* Cl3F (space group Cmc21), at 4 GPa: r²SCAN+D3(BJ) volume 19.2 Å³/atom
* ordered Zn0.4Hg0.6S0.2Te0.8 (space group Cm): MACE-MPA-0 (machine-learned potential) volume 31.8 Å³/atom
* intermetallic VPt2 (space group I4/mmm): HISS+SOC volume 14.4 Å³/atom; vs experiment: VPt2 (Immm): volume 14.39 Å³/atom (diffraction)
* Pd3AuSn2 (space group P-3m1): HSE06 volume 17.2 Å³/atom
* hexagonal zirconium monoxide: r2SCAN volume 12.9 Å³/atom; vs experiment: ZrO (Fm-3m): volume 12.33 Å³/atom (diffraction)
* VAgBaLiSe4 (space group I-4): PET-OMat-S (machine-learned potential) volume 26.7 Å³/atom
* Cd2Si2P3Sb (space group C2): LDA volume 22.4 Å³/atom
* cadmium tin selenide (CdSn3Se4) (space group Pm-3m): PBEsol volume 25.3 Å³/atom
* ordered KLi2P0.5Sb0.5 (space group Pmm2): HISS+SOC volume 24.6 Å³/atom
* AgFe2IO6 (space group R3): SevenNet-0 (machine-learned potential) volume 12.6 Å³/atom
* potassium silver carbide (KAgC2) (space group P4/mmm), biaxial ε_∥ = -2.25%, (110) plane: rMS-RPBEl volume 25.5 Å³/atom
* indium bismuth antimonide (In4Bi3Sb) (space group P-43m): LDA volume 35.6 Å³/atom